Computed values

We ran PBEsol on LaZn2GeC (Cmcm) (+1.6% equibiaxial strain in (001), other strain components zero) and found that its reflectivity at 589 nm is 48.82 %, its refractive index at 589 nm is 3.192, its imaginary part of the refractive index at 589 nm is 2.716, its refractive index at 193 nm is 1.216 and its imaginary part of the refractive index at 193 nm is 2.029. When NiSeBr (C2/m) (fixed PdSeBr cell) is calculated with TPSSh, the theoretical Eg^dir is 1.647 eV. We ran r2SCAN on CdHg2ZnS4 (P3m1) and found that its V/N is 24.3 A^3/atom. We ran SOGGA11 on NaCl-type YSe (remark: without LO-TO splitting) and found that its highest optical phonon frequency at Γ is 208 cm⁻¹. We ran r2SCAN on Mg3GaN3 (P63/mmc) and found that its min. optical phonon freq. at Γ (imag. as negative) is 21.57 cm⁻¹. When MgB2O4 (I4/m) is calculated with r2SCAN, the E_f is -2.58 eV/atom. We ran TASK on 1T''-NbTe2 ([010] axis strained uniaxially by +1.5%) and found that its density of electronic states g(E) within roughly 0.2 eV on either side of the Fermi level is 0.386 states/eV per atom. When MnNiAl2 (P4/mmm) is calculated with LDA, the density of electronic states g(E) within roughly 0.2 eV on either side of the Fermi level is 0.503 states/eV per atom, the mean Fermi speed is 3.982 10⁵ m/s, the spin polarization ratio near the Fermi energy is -22.42 % and the largest on-site spin moment is 2.209 μ_B. When BeCdHgSe3 (P3m1) is calculated with PBEsol, the min. optical phonon freq. at Γ (imag. as negative) is 24.62 cm⁻¹. We ran r2SCAN on Nb3V3Fe2 (C2/m) and found that its volumetric mass density is 7.966 g/cm^3, its average nearest-neighbor distance is 2.623 angstrom, its unit cell dimension a is 8.529 angstrom, its length of lattice vector b is 6.113 angstrom, its lattice parameter c is 6.086 angstrom and its β (conventional cell) is 134.5 deg. We ran r2SCAN on W2NiPt (P4/mmm) and found that its volumetric mass density is 18.02 g/cm^3 and its average nearest-neighbor distance is 2.659 angstrom. When ordered Zr1.5Ti1.5Sn (P-6m2) is calculated with MACE-MPA-0 (machine-learned potential), the V/N is 20.0 A^3/atom. We ran TASK on MnFe2Al4 (R-3m) (at 5 GPa) and found that its theoretical Eg is 0.00 eV. When TlAgMnSnI6 (R3) is calculated with r2SCAN, the hole effective mass (harmonic mean over directions) is 0.688 m_0, the largest on-site spin moment is 4.475 μ_B and the median optical transition energy E_med is 4.839 eV. We ran PET-MAD-S 1.6 (machine-learned potential) on Cu3CS4 (I-42m) (-0.5% uniaxial strain along [001]) and found that its V/N is 15.3 A^3/atom. We ran HSE06 on TlNiAlF6 (P312) (remark: doubtful: it includes the strain energy of another functional's geometry) and found that its E_f is -2.92 eV/atom. When TiMoReSe6 (Cm) (under biaxial strain of -1.2% in the (010) plane) is calculated with r2SCAN+rVV10, the density of electronic states g(E) within roughly 0.2 eV on either side of the Fermi level is 0.223 states/eV per atom, the strain energy is 2.348 meV atom⁻¹ and the direction-averaged in-plane stress σip (positive for tension) is -1.386 GPa. When C4H4FN3O (P21/c) (at 4 GPa) is calculated with LDA, the theoretical Eg^dir is 3.103 eV. We ran PBEsol on Pb2LaTaO6 (R-3) (remark: doubtful) and found that its hole effective mass (harmonic mean over directions) is 0.721 m_0. We ran optB88-vdW+U on EuRuAs (P4/nmm) and found that its density of electronic states g(E) within roughly 0.2 eV on either side of the Fermi level is 0.673 states/eV per atom, its spin polarization ratio near the Fermi energy is 0.05 % and its largest on-site spin moment is 6.805 μ_B. We ran r2SCAN on LaYFe2CGe2 (Cm) ([100] axis strained uniaxially by +1%) and found that its density of electronic states g(E) within roughly 0.2 eV on either side of the Fermi level is 0.506 states/eV per atom, its strain energy is 1.078 meV atom⁻¹ and its uniaxial normal stress (compression negative) is 2.094 GPa. When Be4FeSi (F-43m) is calculated with LAK, the V/N is 8.3 A^3/atom. When ordered Si0.3Ge0.7 (I-4m2) ([100] axis strained uniaxially by +0.8%) is calculated with GFN1-xTB (tight binding), the strain energy is 0.470 meV atom⁻¹ and the uniaxial normal stress (compression negative) is 0.782 GPa. We ran r2SCAN+rVV10 on TiZrTaSe6 (P3m1) (under biaxial strain of +1.5% in the (0001) plane) and found that its V/N is 23.7 A^3/atom. We ran r2SCAN on Ru2Ge3 (R-3c) (under biaxial strain of +0.5% in the (10-10) plane) and found that its V/N is 17.1 A^3/atom. In the lab, unstrained Ru2Ge3 (Pbcn) shows a volume of 14.68 Å³/atom (diffraction). When CuAu3Ag2In4Sn2 (Pmm2) is calculated with HSE06 (remark: doubtful: the k-mesh, or the interpolation on it, may be too coarse), the density of electronic states g(E) within roughly 0.4 eV on either side of the Fermi level is 0.367 states/eV per atom. We ran r2SCAN on ordered Ga0.8Al0.2Sb (Cm) and found that its me* is 0.03 m_0. When CaLaGaGe (Amm2) (fixed CaLaGaSi cell) is calculated with HSE06, the bulk modulus K is 59 GPa. We ran PET-OMat-S (machine-learned potential) on SmAgGe (Cmc21) and found that its E_f is -0.63 eV/atom. When Ti8NiCd3 (P4/mmm) is calculated with PET-OMat-S (machine-learned potential), the shear modulus (VRH average) is 38.39 GPa, the Young's modulus E in the Hill approximation is 101.0 GPa, the C11 is 169.0 GPa, the C12 is 27.77 GPa, the C13 is 76.87 GPa and the C33 is 120.0 GPa. When Nb3BC3 (Imm2) is calculated with PBEsol, the density of electronic states g(E) within roughly 0.2 eV on either side of the Fermi level is 0.339 states/eV per atom. We ran PBEsol on lonsdaleite (C) and found that its hole effective mass (harmonic mean over directions) is 0.453 m_0, its shear modulus (VRH average) is 532.8 GPa, its Young's modulus E in the Hill approximation is 1147 GPa, its C11 is 1217 GPa and its C12 is 107.9 GPa. When C (diamond, Fd-3m) is measured, the hole mass is 1.1 m_e (300 K), the shear modulus is 535.7 GPa (298 K, isotropic average) and the Young's modulus is 1200 GPa (298 K).